Simulation summary

[r²SCAN+rVV10] NiNb3S6 (P6322), (0001) surface: E_vac − EF = 4.99 eV
[DFT (r2SCAN)] cotunnite-type CaH2 (Pnma, #62), (001) facet: surface energy = 0.69 J/m^2
[G₀W₀@r²SCAN, before the exciton] MgAl2O4 spinel (Fd-3m, #227): theoretical G0W0 band gap without excitonic effects = 8.74 eV
[the RPA on formation and cohesion (on r²SCAN's orbitals)] alpha-AgF2: formation energy from exact exchange plus RPA correlation (EXX+RPA) = -1.10 eV/atom, E_coh (RPA) = 2.50 eV/atom; vs measured: formation enthalpy = -360 kJ/mol, or -1.244 eV/atom (298 K)
[DFT (r2SCAN)] NaCl-type YTe: magnetic moment per atom = 0.00 μB per atom
[DFT (r2SCAN)] Ca3TeO6 (R-3, #148): enthalpy of formation = -2.62 eV/atom
[DFT (r2SCAN)] NaYZrS4 (P2/m, #10): enthalpy of formation = -1.95 eV/atom
[hybrid DFT (HSE06)] thorite (ThSiO4): enthalpy of formation = -3.50 eV/atom; vs measured: formation enthalpy = -2144 kJ/mol (powder, 298 K, oxide melt solution calorimetry)
[OFR2] ZrTiAs (I4/mmm, #139): magnetic moment per atom = 0.00 μB per atom
[DFT (r2SCAN)] La3Ni2O7 (Cmcm): mass density = 7.12 g/cm^3, energy relative to competing phases = -3 meV atom⁻¹
[hybrid DFT (HSE06)] SrYSi4N7 (P6_3mc, #186): theoretical energy gap = 4.20 eV
[derived from VASP (r²SCAN) and from the RPA on formation and cohesion (on r²SCAN's orbitals)] Mg2Cu3Zn (R-3m, #166): RPA–DFT formation energy discrepancy = 0.02 eV/atom
[DFT (r2SCAN)] LaFeSi (P4/nmm, #129): magnetic moment per atom = 0.00 μB per atom
[r²SCAN+D4] HgC4H10S2 (C2/c): bulk modulus B0 = 10 GPa
[DFT (r2SCAN)] Ti3VGa2N2 (P3m1, #156), (10-11) facet: surface energy = 1.92 J/m^2
[DFT (r2SCAN)] hcp Ru (P63/mmc): modulus of rigidity = 209 GPa, Young's modulus E = 520 GPa; vs measured: shear modulus = 168.6 GPa, Young's modulus = 411.88 GPa